Computed values

## Ag2AlPd2 [I4/mmm]
DFT-PBEsol results
formation energy: -0.49 eV/atom

## (211) HgLa3N surface [Pm-3m]
DFT-r2SCAN results
surface energy: 0.89 J/m2

## (10-1) CuSi2Ti2 surface [C2/m]
DFT-r2SCAN results
surface energy: 2.05 J/m2

## Cu8Ge3 [R-3c]
r²SCAN+rVV10, with faces that a learned potential relaxed and DFT didn't results
formation energy of a 5 nm particle, from slabs that a learned potential relaxed and DFT didn't: 0.179 eV per atom

## VS3 [P21/m], (10-2) surface
r²SCAN+D4 results
remark: may be polar
surface energy: 0.39 J/m2

## (11-20) Fe12GaSi3 surface [R-3m]
DFT-r2SCAN results
work function: 4.73 eV

## GeSi2V5 [I4/mcm]
DFT-r2SCAN results
formation energy: -0.53 eV/atom

## TeZr7 [Fm-3m]
DFT-r2SCAN results
volume: 22.6 Å³/atom

## Mo3O36ReSc17 [P1]
DFT-r2SCAN results
formation energy: -3.37 eV/atom

## fergusonite-type NdO4Ta
DFT-HSE06 results
remark: 4f levels left out
theoretical least direct gap: 5.85 eV
theoretical band gap with spin-orbit coupling: 5.64 eV

## In4As3P [P-43m], interstitial B
r²SCAN+rVV10 results
volume that one added B atom takes up: 28.9 Å³
change of the cell's net moment with one B atom added: 0.00 μB

## bcc Ta
DFT-r2SCAN results
shear modulus: 67 GPa
Young's modulus: 181 GPa
measured: shear modulus = 69 GPa (0 K), Young's modulus = 186 GPa (body-centered cubic, 298 K)

## Rh2CoSn [I4/mmm]
DFT-r2SCAN results
volume: 14.7 Å³/atom

## Bi4O7 [P-1]
DFT-HSE06 results
formation energy: -1.01 eV/atom

## BaCdFSb [P4/nmm]
r²SCAN+rVV10 results
density: 6.36 g/cm³
energy above competing phases: -37 meV/atom
cohesive energy: 3.86 eV/atom

## (130) Co2Ir surface [Cmcm], NSP calculation
r²SCAN+rVV10 results
surface energy: 3.07 J/m2

## CsCl-type PtSc
the RPA on formation and cohesion (on r²SCAN's orbitals) results
formation energy by the RPA: -1.26 eV per atom
cohesive energy by the RPA: 6.02 eV per atom
measured: formation enthalpy = -209.6 kJ/mol

## Sc2Mg3Tl3 [P4/mmm]
DFT-r2SCAN results
remark: the magnetic order is undecided
largest atomic moment: 0.36 μB
magnetisation: 0.07 T
size of the spin polarisation at Fermi level: 28 %
lead of parallel spins over the best other order: 3 meV per magnetic atom

## (31-2) Al3Ta2 surface [C2/m]
DFT-r2SCAN results
work function: 4.32 eV

## BaPbSi2O6 [P21], (10-1) surface
DFT-r2SCAN results
surface energy: 0.62 J/m2

## CFN2Tb [Cmcm]
DFT-HSE06 results
remark: 4f moments left out
net magnetic moment: 0.00 μB/atom

## AlAs3In4Se3 [Pmm2]
the study of doping limits (r²SCAN, against HSE06's band edges) results
p-type doping limit above the valence-band top: 0.37 eV
n-type doping limit below the conduction-band bottom: -0.32 eV
lower doping limit: -0.32 eV

## In6Mg6Sr [Immm]
DFT-r2SCAN results
net magnetic moment: 0.00 μB/atom

## c-N4Zr3 [I-43d], Si_i
the study of a defect (r²SCAN, against HSE06's band edges) results
defect's formation energy in mid-gap, under the growth that favours it: 6.30 eV
interstitial's formation energy in mid-gap, from its element: 3.31 eV